DFT results

## NbPb2InO6 in P4/mmm
DFT-r2SCAN results
density: 8.590 g/cm³
mean distance to the nearest neighbour: 2.157 Å
lattice constant a: 4.098 Å
lattice constant c: 8.264 Å
mean distance from the In site to its 6 nearest neighbours: 2.098 Å

## Ni2Ag3Cu2Ga in Pmmm, at 6 GPa
DFT-PBEsol results
density of states at the Fermi level: 0.277 states/eV per atom

## cubic SrSnO3 in Pm-3m, at 8 GPa
r2SCAN+SOC results
remark: doubtful
hole mass (harmonic mean over directions): 0.988 m_e

## ordered CaTi0.5Zr0.5O3 in P4/mmm
DFT-r2SCAN results
formation energy: -3.4 eV per atom

## Co3Li4OF8 in Cm, (100) in-plane biaxial strain of +2%, no out-of-plane cell relaxation
DFT-r2SCAN results
net magnetic moment: 0.6 μB per atom

## α-bismuth ferrite
SCAN results
largest spin moment on one atom: 3.965 μB
observed: ordered moment 3.9 μB (for Fe, give or take 0.2, including the spin that spreads onto neighbouring oxygen, at 5 K, by inelastic neutron scattering, on a single crystal)

## AlCr2B2 MAB phase, +1% (100) biaxial strain
DFT-PBEsol results
longest distance from Cr to its first shell of neighbours: 2.181 Å
strain normal to the (100) plane: -0.424 %

## rhombohedral antimony in R-3m, R-3m starting geometry
DFT-PBE results
remark: doubtful: it includes the strain energy of another functional's geometry
energy relative to the Pm-3m structure: -30.15 meV/atom